Simulation summary

When a (10-10)-oriented Ta5Mo surface (#164) (slab thickness = 4.0 Å) is calculated with LDA (remark: doubtful: it includes the strain energy of another functional's geometry), the specific surface energy is 3.38 J m-2.
We ran r2SCAN on a neutral vanadium vacancy (site 4 of 7) in V13Pd3 (#38) (supercell of 32 atoms) and found that its density of states within about 0.4 eV of the Fermi energy is 1.054 states/eV per atom.
When a (100) film of ZrPd2Cu (about 8 Å thick ({110} on the underlying tetragonal axes), with Ag for the outermost Cu) is calculated with r2SCAN, the density of states within about 0.2 eV of the Fermi energy is 0.848 states/eV per atom.
We ran PBEsol on a (100)-oriented BaPt2Zn2 surface (#139) (slab thickness = 10.8 Å) and found that its calculated VBM–CBM gap is 0.00 eV.
We ran PBEsol on a Cu atom occupying a Co lattice site in TiFeCo4 (#216) (on 1 of 16 sublattice sites) (remark: doubtful) and found that its unit cell dimension a is 6.518 Å, its average nearest-neighbor distance at the 6-coordinate dopant site is 2.326 Å and its ΔV/V (per-atom volumes) is 0.420 %.
When a (11-20)-oriented Mn2AuN surface (#166) (slab thickness = 8.6 Å) is calculated with r2SCAN (remark: doubtful: it includes the strain energy of another functional's geometry), the specific surface energy is 1.46 J m-2.
When EuPt2 (#227) is calculated with r2SCAN, the atomic volume is 19.3 A^3/atom. Measurements on it find a volume of 19.25 Å³/atom (diffraction).
We ran r2SCAN on a (100) film of Ti2Nb3Ru5 (about 13 Å thick ({211} on the underlying cubic axes), with Ni for the outermost Ru) and found that its density of states within about 0.2 eV of the Fermi energy is 0.570 states/eV per atom.
We ran HISS+SOC on TiNbPdZn (#99) and found that its calculated VBM–CBM gap is 0.00 eV.
When a (11-20)-oriented Sr2TeBr2 surface (#164) (slab thickness = 4.7 Å) is calculated with r2SCAN, the E_vac − E_CBM is 1.95 eV.
When a neutral Te-on-Se antisite (site 2 of 3) in In2Ga2Se3Te (#8) (relative to the pure elements, supercell of 48 atoms) is calculated with rev-vdW-DF2 (remark: doubtful: it includes the strain energy of another functional's geometry), the E_f is 0.62 eV.
We ran HSE06 on the (101) surface of Mg5Cu4Zn (P4/mmm) (9.2 Å film) and found that its calculated VBM–CBM gap is 0.00 eV.
When a (100) film of BaPdInSn2 (about 10 Å thick (on the ordered crystal's own axes)) is calculated with r2SCAN, the WF is 3.62 eV.
When Ti5Ru4Rh (P4/mmm) is calculated with optB88-vdW, the density of states within about 0.2 eV of the Fermi energy is 0.423 states/eV per atom.
When the (100) surface of AgCu (P4/nmm) (5.7 Å film) is calculated with r2SCAN, the average nearest-neighbor distance ⟨d_NN⟩ is 2.567 Å, the geometric slab thickness excluding atomic radii is 4.274 Å and the closest atom–atom distance is 2.383 Å.
We ran HSE06 on Ti4Co (I4/m) (remark: doubtful: it includes the strain energy of another functional's geometry) and found that its formation energy from the elements is -0.03 eV/atom.
When Pd2Pt6In (Imm2) is calculated with vdW-DF-C09 (remark: doubtful: it includes the strain energy of another functional's geometry), the Pt8In–Pd8In mixing energy (I4/mmm endmembers as reference) is -20.33 meV per atom.
When NiCu2Zn3 (#123) is calculated with r2SCAN, the unit cell dimension a is 2.665 Å, the c is 10.32 Å, the ρ is 8.645 g cm⁻³, the average nearest-neighbor distance ⟨d_NN⟩ is 2.536 Å and the closest atom–atom distance is 2.493 Å.
We ran MACE-MPA-0 (machine-learned potential) on a neutral Ga vacancy (next to 8 Ga and 4 Hf) in ScHfGa6 (#123) (relative to the pure elements, supercell of 32 atoms) and found that its E_f is 0.58 eV.
We ran r2SCAN on L12 CrCo3 (#221) (remark: doubtful: the cells may be in different spin or electronic states, so their differences needn't come from the stated change) and found that its bulk elastic modulus is 83 GPa.
We ran r2SCAN on a (11-20)-oriented CoNiCu6 surface (#160) (slab thickness = 6.2 Å) (remark: doubtful) and found that its spin polarisation near the Fermi level is -39.48 %.
We ran HSE06 on a Si atom occupying an In lattice site in In2S3 (#167) (on 1 of 12 sublattice sites) and found that its calculated largest energy gap near the Fermi level is 0.970 eV and its calculated energy separation between the highest filled and lowest empty states is 0.000 eV. Experiment gives undoped In2S3 (β, I41/amd) a band gap of 2.1 eV (indirect).
When a (10-10)-oriented In3P2As surface (#186) (slab thickness = 3.6 Å) is calculated with HSE06, the ionization potential (IP) is 5.58 eV.
We ran MACE-MPA-0 (machine-learned potential) on a (001)-oriented Hf4ZrC5 surface (#87) (slab thickness = 9.2 Å) and found that its specific surface energy is 2.03 J m-2.